crystal & symmetry & system & theory & result & measured \\
\hline
Fr2PtF6 & P-3m1 & - & r2SCAN & distance to the next valence band 0.00 eV & - \\
Ca2InGaO5 & Cmc21 & - & r2SCAN & mean electron mass 0.35 m_e & - \\
beta-ZrNI & - & - & r²SCAN shifted to the HSE06 gap+SOC & computed onset above band gap 1.45 eV; onset of direct absorption at 10 per μm 3.16 eV; direct absorption at 589 nm 0.00 per μm; efficiency of an ideal solar cell 0.5 μm thick by direct absorption 4.1 % & - \\
Cs3RbAu2As2 & Pm & - & r²SCAN+rVV10 shifted to the HSE06 gap & computed onset above band gap 0.26 eV; onset of direct absorption at 10 per μm 2.21 eV; direct absorption at 589 nm 6.1 per μm; efficiency of an ideal solar cell 0.5 μm thick by direct absorption 23.8 % & - \\
C13H12BrN3O4 & Cc & - & r²SCAN+rVV10 & mean Bader charge (C) 0.36 e; mean Bader charge (H) 0.09 e; mean Bader charge (O) -0.85 e; mean Bader charge (N) -0.75 e; mean Bader charge (Br) -0.08 e & - \\
Hf2NiPdCu2Al2 & P-4m2 & - & r2SCAN & nearest neighbours (Hf–Cu) 2.64 Å; nearest neighbours (Hf–Ni) 2.64 Å; nearest neighbours (Cu–Al) 2.66 Å; nearest neighbours (Ni–Al) 2.66 Å; nearest neighbours (Pd–Al) 2.70 Å & - \\
TlCdZrF7 & Cmcm & - & r²SCAN shifted to the HSE06 gap & refractive index at 589 nm (along a) 1.64; refractive index at 589 nm (along b) 1.65; refractive index at 589 nm (along c) 1.64 & - \\
SrAlO(BO3) & Pccn & - & r2SCAN & electron density of states mass 0.52 m_e; effective density of conduction states at 300 K 9.3e+18 per cm³; distance to the next conduction band 0.60 eV; hole mass 4.3 m_e; hole density of states mass 6.0 m_e; effective density of valence states at 300 K 3.7e+20 per cm³ & - \\
BaPt6Sb4 & I-42m & - & r2SCAN & quadrupole coupling size (Sb) 176 MHz; highest NQR line (Sb) 49.4 MHz & - \\
VTeSe4 & P-1 & - & r²SCAN+rVV10 & elastic constant (C44) 14.3 GPa; elastic constant (C55) 12.2 GPa; elastic constant (C66) 15.3 GPa; elastic constant (C14) 0.1 GPa; elastic constant (C15) 1.7 GPa; elastic constant (C16) 2.3 GPa & - \\
CsInP2O7 & P2_1/c & - & r2SCAN & mean Bader basin volume (Cs) 34.9 Å³; mean Bader basin volume (In) 11.3 Å³; mean Bader basin volume (P) 2.8 Å³; mean Bader basin volume (O) 16.3 Å³ & - \\
TaNbB3 & Cmcm & - & r2SCAN & mean Bader charge (Ta) 1.16 e; mean Bader charge (Nb) 1.43 e; mean Bader charge (B) -0.86 e & - \\
YRh2IrGa4 & R-3m & iridium-193 Mössbauer spectra & r2SCAN & isomer shift against Ir metal (Ir) -0.98 mm/s & - \\
Ni3Zn2P & R-3m & - & r2SCAN & volume 11.8 Å³/atom & - \\
Cs2LaCu3F12 & R-3m & - & r2SCAN & electrons per atom (filled shells, Cs 5p) 6.0; band centre from the Fermi level (filled shells, Cs 5p) -6.78 eV; electrons per atom (filled shells, La 5d) 0.9; band centre from the Fermi level (filled shells, La 5d) -4.85 eV; electrons per atom (filled shells, La 4f) 0.2; band centre from the Fermi level (filled shells, La 4f) -3.92 eV & - \\
NiTi3Sb2(PO4)6 & R3 & - & r²SCAN+U shifted to the HSE06 gap & refractive index at long wavelengths 1.82; electronic permittivity 3.30; refractive index at 589 nm 1.39; birefringence at long wavelengths 0.036; birefringence at 589 nm 0.607; onset of direct absorption at 1 per μm 1.89 eV & - \\
Ca2Co2SiC & Immm & - & r2SCAN & quadrupole coupling size (Co) 55.3 MHz; highest NQR line (Co) 11.4 MHz; field gradient Vzz (Si) -6.31 ×10²¹ V/m²; field gradient's asymmetry (Si) 0.89; field gradient Vzz (C) -4.38 ×10²¹ V/m²; field gradient's asymmetry (C) 0.11 & - \\
Ba3In2O6 & I4/mmm & - & HSE06 & computed least direct gap 2.84 eV; computed band gap with spin-orbit coupling 2.10 eV & band gap = 2.8 eV (tetragonal, powder) \\
Y4RuZn3 & Pmmm & - & r2SCAN & absorption of a small sphere in water (400 to 700 nm) 16 μm²/μm³; absorption of a small sphere in water (700 to 1350 nm) 8.6 μm²/μm³ & - \\
La2PdGa2 & C2/m & - & r2SCAN & mean Bader basin volume (La) 24.6 Å³; mean Bader basin volume (Pd) 25.3 Å³; mean Bader basin volume (Ga) 25.4 Å³ & - \\
In2Se & Pnnm & - & HSE06 & computed band gap with spin-orbit coupling 0.00 eV & - \\
CsBeCrSe3 & Cmcm & - & r²SCAN+rVV10 & electron density of states mass 3.5 m_e; effective density of conduction states at 300 K 1.6e+20 per cm³; distance to the next conduction band of its spin 0.40 eV; hole mass 0.77 m_e; hole density of states mass 1.6 m_e; effective density of valence states at 300 K 5.3e+19 per cm³ & - \\
C12H8Br2O4S2 & C2/c & - & r²SCAN+rVV10 & nearest neighbours (C–H) 1.09 Å; nearest neighbours (C–O) 1.35 Å; nearest neighbours (C–C) 1.37 Å; nearest neighbours (C–S) 1.72 Å; nearest neighbours (C–Br) 1.87 Å & - \\
NaScVF6 & P42nm & - & r²SCAN+U & energy above hull 8 meV/atom; density 3.27 g/cm³ & - \\